Computed values

Si₄Ge₃ (No. 12); DFT (PBE); mass density 3.943 g cm⁻³; average nearest-neighbour interatomic distance 2.513 angstrom; length of lattice vector a 13.48 angstrom; unit cell dimension b 3.612 angstrom; lattice constant c 6.234 angstrom; angle β between the conventional lattice vectors a and c 113.6 °
BiSe₃ (No. 160); DFT (PBEsol); mass density 7.484 g cm⁻³; average nearest-neighbour interatomic distance 2.915 angstrom; length of lattice vector a 3.912 angstrom; lattice constant c 22.40 angstrom; average distance from the Se site to its 6 nearest neighbors 2.926 angstrom
CsCl-type nickel monosilicide; DFT (PBE); mass density 6.300 g cm⁻³; average nearest-neighbour interatomic distance 2.458 angstrom; length of lattice vector a 2.839 angstrom; average distance from the Si site to its 8 nearest neighbors 2.458 angstrom; vs observed: NiSi (Pnma): density = 5.99 g/cm³
VNi2 (I4/mmm); DFT (PBE); mass density 7.999 g cm⁻³; average nearest-neighbour interatomic distance 2.475 angstrom; length of lattice vector a 3.015 angstrom; lattice constant c 7.688 angstrom; average distance from the V site to its 10 nearest neighbors 2.497 angstrom
copper aluminum ditelluride (CuAlTe₂) (No. 38); PBE+D3(BJ); mass density 6.017 g cm⁻³; average nearest-neighbour interatomic distance 2.677 angstrom; length of lattice vector a 3.750 angstrom; unit cell dimension b 3.728 angstrom; average distance from the Cu site to its 5 nearest neighbors 2.755 angstrom; vs observed: CuAlTe2 (chalcopyrite, I-42d): density = 5.5 g/cm³
SnHfO₄ (No. 13); DFT (PBEsol); mass density 8.306 g cm⁻³; average nearest-neighbour interatomic distance 2.039 angstrom; length of lattice vector a 4.822 angstrom; unit cell dimension b 5.732 angstrom; lattice constant c 5.225 angstrom; angle β between the conventional lattice vectors a and c 91.01 °
WRuIrCo (Pmmm); DFT (PBEsol); mass density 16.83 g cm⁻³; average nearest-neighbour interatomic distance 2.633 angstrom; length of lattice vector a 3.711 angstrom; unit cell dimension b 3.735 angstrom; lattice constant c 3.816 angstrom; average distance from the W site to its 12 nearest neighbors 2.655 angstrom
AlMn₃C (No. 221), -0.8% [110] uniaxial strain; DFT (PBE); mass density 6.191 g cm⁻³; average nearest-neighbour interatomic distance 2.051 angstrom; d_min(Al–first shell) 2.666 angstrom; maximum distance from Al to its first-shell neighbors 2.696 angstrom; ⟨ε_⊥⟩ 0.219 %
Si₃P₄ (No. 220); DFT (PBE); mass density 2.619 g cm⁻³; average nearest-neighbour interatomic distance 2.277 angstrom; length of lattice vector a 8.082 angstrom; average distance from the P site to its 3 nearest neighbors 2.277 angstrom
Bi₂Fe₂Rb (No. 139), ferromagnetic (100) sheets with alternating magnetization; DFT (PBEsol); mass density 7.875 g cm⁻³; average nearest-neighbour interatomic distance 2.861 angstrom
V6PtPd (Pm-3), -0.75% biaxial strain in the (001) plane; DFT (PBEsol); mass density 9.488 g cm⁻³; average nearest-neighbour interatomic distance 2.429 angstrom; d_min(Pd–first shell) 2.641 angstrom; maximum distance from Pd to its first-shell neighbors 2.663 angstrom; out-of-plane strain normal to (001) 0.521 %
FeCo₂ (No. 139); DFT (PBE); mass density 8.592 g cm⁻³; average nearest-neighbour interatomic distance 2.458 angstrom; length of lattice vector a 2.495 angstrom; lattice constant c 10.79 angstrom; average distance from the Fe site to its 12 nearest neighbors 2.538 angstrom
Pd₃Pt₃Si₂ (No. 47); DFT (PBE); mass density 13.59 g cm⁻³; average nearest-neighbour interatomic distance 2.728 angstrom; length of lattice vector a 3.886 angstrom; unit cell dimension b 3.937 angstrom; lattice constant c 7.675 angstrom; average distance from the Pd site to its 12 nearest neighbors 2.747 angstrom
cubic K2TeCl6 (Fm-3m); DFT (PBEsol); mass density 2.716 g cm⁻³; average nearest-neighbour interatomic distance 2.769 angstrom; length of lattice vector a 10.08 angstrom; average distance from the K site to its 12 nearest neighbors 3.563 angstrom; vs observed: a = 10.16 Å (K2PtCl6 type (J1_1)); K2TeCl6 (phase not stated): density = 2.645 g/cm³
simple cubic tin; DFT (r2SCAN); mass density 6.893 g cm⁻³; average nearest-neighbour interatomic distance 3.058 angstrom; length of lattice vector a 3.058 angstrom; average distance from the Sn site to its 6 nearest neighbors 3.058 angstrom; vs observed: Sn (β (white), I41/amd): density = 7290 kg/m³ (293 K)
Sn₂SeS (No. 26); rev-vdW-DF2; mass density 5.560 g cm⁻³; average nearest-neighbour interatomic distance 2.695 angstrom; length of lattice vector a 4.106 angstrom; unit cell dimension b 4.420 angstrom; lattice constant c 11.47 angstrom; average distance from the Sn site to its 3 nearest neighbors 2.745 angstrom
MnP-type PdGe (Pnma); DFT (PBEsol); mass density 9.390 g cm⁻³; average nearest-neighbour interatomic distance 2.487 angstrom; length of lattice vector a 5.738 angstrom; unit cell dimension b 3.553 angstrom; lattice constant c 6.211 angstrom; average distance from the Pd site to its 10 nearest neighbors 2.722 angstrom; vs observed: a = 5.782, b = 3.481, c = 6.259 Å (on the paper's own axes)
rutile-type zirconia; DFT (r2SCAN); mass density 5.293 g cm⁻³; average nearest-neighbour interatomic distance 2.106 angstrom; length of lattice vector a 4.870 angstrom; lattice constant c 3.260 angstrom; average distance from the Zr site to its 6 nearest neighbors 2.108 angstrom; vs observed: ZrO2 (monoclinic, P21/c): density = 5.65 g/cm³
InTi₂S₃ (No. 164); DFT (PBE); mass density 4.362 g cm⁻³; average nearest-neighbour interatomic distance 2.610 angstrom; length of lattice vector a 3.476 angstrom; lattice constant c 11.16 angstrom; average distance from the Ti site to its 6 nearest neighbors 2.453 angstrom
ZnCdAsBr (No. 160); PBE+D3(BJ); mass density 4.847 g cm⁻³; average nearest-neighbour interatomic distance 2.505 angstrom; length of lattice vector a 4.415 angstrom; lattice constant c 20.26 angstrom; average distance from the Br site to its 3 nearest neighbors 2.773 angstrom
NbAs₂O₆ (No. 61); DFT (PBEsol); mass density 4.703 g cm⁻³; average nearest-neighbour interatomic distance 1.835 angstrom; length of lattice vector a 5.111 angstrom; unit cell dimension b 5.775 angstrom; lattice constant c 16.21 angstrom; average distance from the As site to its 7 nearest neighbors 2.374 angstrom
rock-salt titanium carbide (No. 225), under biaxial strain of -0.75% in the (001) plane; DFT (PBEsol); mass density 5.079 g cm⁻³; average nearest-neighbour interatomic distance 2.131 angstrom; d_min(C–first shell) 2.131 angstrom; maximum distance from C to its first-shell neighbors 2.155 angstrom; out-of-plane strain normal to (001) 0.358 %; vs observed: unstrained TiC (fcc, Fm-3m): density = 4.93 g/cm³
Sn₅SeTe₄ (No. 139); DFT (r2SCAN); mass density 6.268 g cm⁻³; average nearest-neighbour interatomic distance 3.106 angstrom; length of lattice vector a 4.463 angstrom; lattice constant c 31.47 angstrom; average distance from the Sn site to its 6 nearest neighbors 3.154 angstrom
Pb₃SnCs₄Br₁₂ (No. 229); DFT (r2SCAN); mass density 4.484 g cm⁻³; average nearest-neighbour interatomic distance 3.189 angstrom; length of lattice vector a 11.82 angstrom; average distance from the Sn site to its 6 nearest neighbors 2.924 angstrom
BiSb3Zr4O14 (R-3m); DFT (PBE); mass density 6.298 g cm⁻³; average nearest-neighbour interatomic distance 2.158 angstrom; length of lattice vector a 7.570 angstrom; lattice constant c 18.54 angstrom; average distance from the Zr site to its 6 nearest neighbors 2.102 angstrom
Mg₂AsI (No. 160); DFT (PBE); mass density 3.140 g cm⁻³; average nearest-neighbour interatomic distance 2.632 angstrom; length of lattice vector a 4.461 angstrom; lattice constant c 23.05 angstrom; average distance from the I site to its 4 nearest neighbors 3.120 angstrom
Ge₃C (No. 156); DFT (PBEsol); mass density 5.587 g cm⁻³; average nearest-neighbour interatomic distance 2.127 angstrom; length of lattice vector a 3.587 angstrom; lattice constant c 6.133 angstrom; average first-shell bond length around the Ge site 2.243 angstrom
SnGeTe₂ (No. 31); rVV10; mass density 5.799 g cm⁻³; average nearest-neighbour interatomic distance 2.912 angstrom; length of lattice vector a 4.397 angstrom; unit cell dimension b 12.24 angstrom; lattice constant c 4.753 angstrom; average distance from the Te site to its 3 nearest neighbors 2.943 angstrom
Nb₂Zr₂HfN₅ (No. 107); DFT (PBEsol); mass density 9.162 g cm⁻³; average nearest-neighbour interatomic distance 2.215 angstrom; length of lattice vector a 3.159 angstrom; lattice constant c 22.41 angstrom; average distance from the Zr site to its 6 nearest neighbors 2.239 angstrom
germanium antimonide (GeSb) (No. 123); DFT (PBE); mass density 6.366 g cm⁻³; average nearest-neighbour interatomic distance 2.920 angstrom; length of lattice vector a 2.947 angstrom; lattice constant c 5.840 angstrom; minimum pair distance r_min around Ge sites 2.920 angstrom
TiAgTl₂F₆ (No. 225); DFT (PBE) (remark: doubtful: the cells may be in different spin or electronic states, so their differences needn't come from the stated change); mass density 6.011 g cm⁻³; average nearest-neighbour interatomic distance 2.248 angstrom; length of lattice vector a 9.085 angstrom; average distance from the Tl site to its 12 nearest neighbors 3.232 angstrom
Ag2Mg2CS (P4mm); DFT (PBEsol); mass density 4.906 g cm⁻³; average nearest-neighbour interatomic distance 2.227 angstrom; length of lattice vector a 4.082 angstrom; lattice constant c 6.266 angstrom; average first-shell bond length around the Ag site 2.972 angstrom